orthorhombic TaW$_{2}$MoCo$_{2}$ (Fmm2) by rVV10 => formation energy per atom -0.06 eV/atom
cubic CaAg$_{5}$ (F-43m) by DFT (PBEsol) => K$_{0}$ 85 GPa
trigonal MgZn$_{5}$O$_{6}$ (P3m1) by DFT (PBEsol) => formation energy per atom -1.67 eV/atom
orthorhombic Ru$_{3}$AuAl$_{4}$ (Pmmm) by TM (remark: doubtful: it includes the strain energy of another functional's geometry) => formation energy per atom -0.65 eV/atom
MgHg2S3 (Imm2) by HSE06 hybrid DFT => theoretical band-gap energy 1.51 eV
Sc4NbV3Si4 (I-42m) by r2SCAN meta-GGA => theoretical band-gap energy 0.00 eV
LaZnGa2 (P4/mmm) by r2SCAN meta-GGA => calculated density 6.526 g/cm^3, ⟨d$_{NN}$⟩ 3.135 Å, lattice constant a 4.451 Å, unit cell dimension c 4.415 Å, average distance from the La site to its 12 nearest neighbors 3.139 Å
PdPtGe2S4Se2 (Cm) by mTASK => electron effective mass 0.65 mₑ
monoclinic KAsF$_{4}$ (C2), (001)-plane biaxial strain: +1.5% by r2SCAN meta-GGA => low-frequency dielectric constant 6.2
hexagonal Sc$_{2}$SbTe (P-6m2), using the Sc$_{2}$SbSe cell parameters by DFT-LDA => DOS near E$_{F}$ (about ±0.2 eV) 0.496 states/eV per atom, average Fermi velocity 4.538 10⁵ m/s
CsRb2TaTe4 (I-42m) by optB88-vdW => theoretical band-gap energy 1.31 eV
trigonal CaSiSeO$_{6}$ (P312) by SOGGA11 (remark: doubtful: it includes the strain energy of another functional's geometry) => formation energy per atom -1.65 eV/atom
monoclinic AuGa (P2$_{1}$/m) by PET-MAD-S 1.6 (machine-learned potential) (remark: doubtful) => volume 17.7 A^3/atom [expt.: AuGa (Pnma): volume 17.14 Å³/atom (diffraction)]
cubic W$_{6}$SiAs (Pm-3), using the V$_{6}$SiAs cell parameters by LAK => DOS near E$_{F}$ (about ±0.2 eV) 0.387 states/eV per atom
L12 CrNi$_{3}$ (Pm-3m) by r2SCAN+SOC => total magnetic moment per atom 0.56 μ_B/atom
AlGaS2F2 (Pm) by AFQMC => atomization energy per atom 4.307 eV/atom
L12 VIr$_{3}$, at 3 gigapascals by HSE12+SOC => lowest zone-center optical phonon frequency (negative if imaginary) 126.8 cm-1
trigonal PtTe$_{2}$ (P-3m1) by PET-OMat-S (machine-learned potential) => volume 26.1 A^3/atom [expt.: volume 24.43 Å³/atom (diffraction)]
monoclinic Hg$_{3}$Zn$_{3}$Se$_{4}$Te$_{2}$ (Cm) by PET-OMat-S+D3(BJ) (machine-learned potential) => lowest zone-center optical phonon frequency (negative if imaginary) 16.62 cm-1
TaPt2S5Te (Cm) by rVV10 => DOS near E$_{F}$ (about ±0.4 eV) 0.300 states/eV per atom, Voigt–Reuss–Hill shear modulus 23.94 GPa, polycrystalline Young's modulus (Hill) 60.76 GPa, highest Gamma-point phonon wavenumber of the calculated cell 363.2 cm-1, Voigt-Reuss-Hill Poisson ratio ν$_{VRH}$ 0.269
monoclinic Mn$_{2}$Fe$_{2}$PdNi (P2/m) by HSE06 hybrid DFT => theoretical band-gap energy 0.00 eV
hexagonal NbSi$_{2}$C$_{3}$ (P6$_{3}$mc) by MACE-MPA-0 (machine-learned potential) => formation energy per atom -0.04 eV/atom
orthorhombic Ti$_{6}$Cd$_{2}$Cu (Fmmm), uniaxial [010] strain of +2.25%, laterally clamped by PET-MAD-S 1.6 (machine-learned potential) (remark: without LO-TO splitting) => highest-frequency Γ mode without LO–TO splitting 266 cm-1
tetragonal MgAgCu$_{2}$ (I4/mmm) by HISS+SOC => theoretical band-gap energy 0.00 eV